Within r2SCAN meta-GGA, KNaNb₂S₆ in Cm, no. 8 is found to have a volume per atom of 23.3 A^3/atom.
Within DFT (PBEsol), In2AlPAs2 in P3m1 (at 3 GPa) is found to have a volume per atom of 24.4 A^3/atom.
Within DFT (PBEsol), SnSiGeO₆ in P1, no. 1 is found to have a volume per atom of 14.4 A^3/atom.
Within PET-MAD-S 1.6+D3(BJ) (machine-learned potential), InGeTe₃ in R-3, no. 148 (-1.5% biaxial strain in the (0001) plane) is found to have a volume per atom of 30.5 A^3/atom.
Ti₃VC₃N in R3m, no. 160 was studied in SG4, where its volume per atom equals 9.4 A^3/atom.
Within DFT (PBEsol), CoNiZnO₄ in Imma, no. 74 is found to have a volume per atom of 9.5 A^3/atom.
ReNiSn in P-43m, no. 215 was studied in PET-OMat-S (machine-learned potential), where its volume per atom equals 17.1 A^3/atom.
Within DFT (PBEsol), Sr2GeO4 in I4/mmm is found to have a volume per atom of 13.0 A^3/atom.
Within r2SCAN meta-GGA, PbHgZn₂Se₄ in P3m1, no. 156 is found to have a volume per atom of 27.9 A^3/atom.
LaPb₂TaO₆ in I4/m, no. 87 was studied in r2SCAN meta-GGA, where its volume per atom equals 15.4 A^3/atom.
As measured, WB2 (P6/mmm) has a volume of 8.03 Å³/atom (diffraction). Within BEEF-vdW, WB2 in R-3m is found to have a volume per atom of 9.6 A^3/atom.
MgGe₂ in R-3m, no. 166 was studied in PET-MAD-S 1.6 (machine-learned potential), where its volume per atom equals 20.4 A^3/atom.
Within DFT (PBEsol), Nb₄CoPtAl₆ in P-3m1, no. 164 (-2.4% biaxial strain in the (0001) plane) is found to have a volume per atom of 14.5 A^3/atom.
Sn₂Pb₂SeTe₃ in Cmmm, no. 65 (at 2 GPa) was studied in HSE06 hybrid DFT, where its volume per atom equals 30.8 A^3/atom.
ZrTeS₂ in Pm, no. 6 (+1% biaxial strain in the (001) plane) was studied in r2SCAN+D3(BJ), where its volume per atom equals 24.3 A^3/atom.
In the lab, unstrained Ni2CuSn (Fm-3m) shows a volume of 13.05 Å³/atom (diffraction). Heusler Ni₂CuSn (-2% biaxial strain in the (111) plane) was studied in HSEsol, where its volume per atom equals 12.3 A^3/atom.